Formula, Symmetry, System, experiment, Method, Result
BeAs2, No. 15, +0.8% biaxial strain parallel to (001), -, DFT (r2SCAN), effective mass of electrons 0.18 m_0
NiAs-type MgTe, -, "+2% uniaxial deformation along [11-20], cell otherwise fixed", unstrained MgTe (F-43m): band gap 3.67 eV (2 K), hybrid DFT (HSE06), computed energy gap 1.42 eV